Computed values

Formula, Space group, Case, measured, Functional, Average volume per atom [Å3/atom]
NiPt2Zn, P4/mmm, -, -, DFT-r2SCAN, 13.6
Hf8Cu16Si16H, "Pmm2, #25", non-spin-polarized, -, DFT-r2SCAN, 13.8
KAc3P2Te2, "R-3m, #166", -, -, r2SCAN+rVV10, 35.4
rutile ZnF2, "P4_2/mnm, #136", -, volume = 11.55 Å³/atom (diffraction), DFT-r2SCAN, 11.5
LiHf(CN2)N, "R-3m, #166", -, -, DFT-r2SCAN, 11.6
Mg2NiZn3, R-3m, -, -, DFT-r2SCAN, 14.9
CsRhSn4, "I4/mcm, #140", -, -, DFT-PBE, 32.9
CaScGe2, Pmmn, -, -, DFT-r2SCAN, 21.6
BaZrF6, R-3, -, "BaZrF6 (Cmme): volume = 15.02 Å³/atom (293 K, diffraction)", DFT-r2SCAN, 14.9
NaBaPO4, "P3m1, #156", -, -, DFT-r2SCAN, 14.1
Y2Ni2O7, Fd-3m, -, -, DFT-r2SCAN, 10.7
B2 MgTl, Pm-3m, -, volume = 23.88 Å³/atom (diffraction), DFT-PBEsol, 23.7
CsBiO2, "C2/c, #15", -, -, DFT-r2SCAN, 24.6
InGeI3, "Pna2_1, #33", -, -, r2SCAN+rVV10, 37.1
InBF4, "Pnma, #62", -, volume = 16.09 Å³/atom (diffraction), r2SCAN+rVV10, 14.8
ZrCoSn, "Pnma, #62", -, ZrCoSn (P-62m): volume = 17.48 Å³/atom (diffraction), DFT-r2SCAN, 18.5